Simulation summary

Calculations on B4Mg3Mn3O12 (R3) with r²SCAN yield a largest spin moment on one atom of 4.540 μB.
Calculations on GeSi2 (C2/m) (-3% biaxial strain in the (001) plane) with Tersoff (force field) (remark: without LO-TO splitting) yield a top optical phonon of 561 cm-1.
With GGA-PBEsol, we obtain for CNZr2 (P4/mmm) (+3% uniaxial strain along [001]) (remark: without LO-TO splitting) a top optical phonon of 530 cm-1.
Calculations on PdPt3Si4 (Pm) (+2% uniaxial strain along [100]) with GGA-PBE yield a longest distance from Si to its first shell of neighbours of 2.903 Å and a mean transverse strain of -0.599 %.
With LAK, we obtain for InPbSi (P6_3/mmc) a density of states within about 0.2 eV of the Fermi level of 0.492 states/eV per atom.
Calculations on Lu2O7Si2 (C2/m) with MACE-MPA-0 (machine-learned potential) yield a volume of 13 Å³/atom. Experimentally, it has a volume of 12.51 Å³/atom (293 K, diffraction).
With GGA-PBEsol, we obtain for AlGaN8Y6 (C2/m) a lowest optical phonon at the zone centre (negative if imaginary) of 59.84 cm⁻¹.
With r²SCAN, we obtain for Ba3O9Ti2Zr (Pmm2) (+3.38% shear strain between [100] and [010]) (remark: doubtful: the cell may not be fully relaxed) a mean electron mass of 0.81 m_e.
Calculations on CuPd2Sn (P3m1) (at 8 GPa) with GGA-PBE yield a density of states within about 0.4 eV of the Fermi level of 0.470 states/eV per atom.
With EAM (force field), we obtain for Al8Au3Ti (C222) a volume of 19 Å³/atom.
Calculations on Cu3Mg2O5 (I-4m2) with MACE-MPA-0 (machine-learned potential) yield a lowest optical phonon at the zone centre (negative if imaginary) of 76.57 cm⁻¹.
With GLLB-SC, we obtain for GaInO3 (R3c) (remark: doubtful) a hole mass (harmonic mean over directions) of 1.780 m_e.